## Ca2MgSbBi (space group Cmc21, No. 36)
PET-OMat-S+D3(BJ) (machine-learned potential) results
lowest optical phonon at the zone centre (negative if imaginary): 39.81 cm⁻¹

## SrCa2O3 (space group P-3m1, No. 164)
MACE-MPA-0+D3(BJ) (machine-learned potential) results
remark: without LO-TO splitting
highest zone-center phonon frequency: 493 cm⁻¹

## Al6Ge5 (space group R-3c, No. 167), ruthenium-on-aluminum substitution, 1 in 24
MACE-MPA-0 (machine-learned potential) results
substitution energy: 0.0 eV

## LaPtAuSi2 (space group P4/nmm)
r2SCAN results
formation energy: -1.0 eV per atom

## Ba3Nb2S7 (space group I4/mmm), neutral S vacancy (site 1 of 3), 24-atom cell, from the pure elements
PBEsol results
formation energy: 2.6 eV

## AuSnBi (space group F-43m, No. 216)
PBEsol results
volume: 27 Å³ per atom

## V2CrCo (space group P4/mmm, No. 123), copper-on-cobalt substitution, 1 in 8
PBEsol results
lattice constant a: 2.882 Å
lattice constant c: 5.655 Å
mean distance from the doped site to its 8 nearest neighbours: 2.516 Å
change in volume per atom: 0.402 %

## Y3Ru2Al9 (space group Immm, No. 71), gallium-on-aluminum substitution (8-fold site), 1 in 18
r2SCAN results
density of states within about 0.4 eV of the Fermi level: 0.385 states/eV per atom

## V2Si2O7 (space group Fd-3m, No. 227), chlorine-on-oxygen substitution (next to 2 Si), 1 in 28
PBEsol results
substitution energy: 5.4 eV

## BaNi4Ga6 (space group P-6m2, No. 187), neutral nickel monovacancy (8-fold site), 33-atom cell, from the pure elements
PBEsol results
formation energy: 1.1 eV

## HfTi4MoN6 (space group C2/m)
PET-OMAD-S (machine-learned potential) results
volume: 10 Å³ per atom

## SbSe (space group C2/m), sheet, 2 layers
r2SCAN+D3(BJ) results
work function: 4.8 eV

## (0 0 1)-oriented Y2C surface (space group Fd-3m, No. 227), 10.2 Å film
LDA results
work function: 2.3 eV
expt.: Y2C (R-3m): work function = 2.9 eV (polycrystal, photoelectron spectroscopy)

## (1 0 0)-oriented MgZn4Se5 surface (space group I-4, No. 82), 9.0 Å film
r2SCAN results
electron affinity: 4.2 eV

## Sc4Ir7Ge6 (space group Im-3m, No. 229), gallium-on-germanium substitution, 1 in 12
vdW-DF-cx results
remark: doubtful: it includes the strain energy of another functional's geometry
substitution energy: 0.2 eV

## Nb2CSb (space group R-3m, No. 166)
TM results
density of states within about 0.4 eV of the Fermi level: 0.646 states/eV per atom

## CaAg2S2 (space group P-3m1, No. 164), zinc-on-silver substitution, 1 in 18
MACE-MPA-0 (machine-learned potential) results
substitution energy: -0.5 eV

## MgCd6Se6Te (space group R3m, No. 160), neutral magnesium-on-cadmium antisite defect (site 5 of 6), 42-atom cell, from the pure elements
PBEsol results
formation energy: -1.3 eV

## KF (space group Pm-3m)
PBEsol results
volume: 16 Å³ per atom
expt.: KF (Fm-3m): volume = 19.11 Å³/atom (diffraction)

## SrMg2PtGa, (100) film, about 9 Å thick, with Al for the outermost Ga
r2SCAN results
density of states within about 0.2 eV of the Fermi level: 0.523 states/eV per atom

## (0 1 0)-oriented Sc6NiZn5 surface (space group Cmmm, No. 65), 13.9 Å film
PBEsol results
calculated band gap: 0.0 eV

## PtSnTa2Se8 (space group P3m1), neutral Ta vacancy (site 2 of 2), 36-atom cell
rev-vdW-DF2 results
density of states within about 0.4 eV of the Fermi level: 0.358 states/eV per atom

## SrNiSi3 (space group I4mm, No. 107)
r2SCAN results
formation energy: -0.4 eV per atom

## Pt3Ag2, thin film exposing the (0001) face, about 12 Å thick, with Ru for the outermost Pt
HSE06 results
calculated band gap: 0.0 eV

## (0 1 0)-oriented TiSn2 surface (space group Fddd, No. 70), 7.3 Å film
HSEsol results
work function: 4.2 eV

## WGeSi (space group I4mm, No. 107), neutral tungsten monovacancy (next to 5 Ge and 5 Si), 36-atom cell, from the pure elements
OFR2 results
remark: doubtful: it includes the strain energy of another functional's geometry
formation energy: 2.5 eV

## Sr3Cu2Ga7 (space group C2/m), (100) surface, 9.1 Å film
optB88-vdW results
density of states within about 0.2 eV of the Fermi level: 0.446 states/eV per atom

## WS3 (space group Pm-3m, No. 221)
PBEsol results
longitudinal speed of sound in a polycrystal: 5.872 km/s
transverse speed of sound in a polycrystal: 3.049 km/s
elastic Debye temperature: 347.6 K

## Sc3Ir3Ge2Si (space group P31m, No. 157), neutral scandium-on-iridium antisite defect, 27-atom cell, from the pure elements
r2SCAN results
formation energy: 1.0 eV

## SrLaSi4 (space group I-4m2, No. 119), tantalum-on-strontium substitution, 1 in 9
r2SCAN results
substitution energy: 3.6 eV

## (1 0 0)-oriented CoGa2 surface (space group I4/mmm, No. 139), 7.9 Å film
HSE06 results
calculated band gap: 0.0 eV

## Co5Al3 (space group Cmmm)
SOGGA11 results
net magnetic moment: 0.4 μB per atom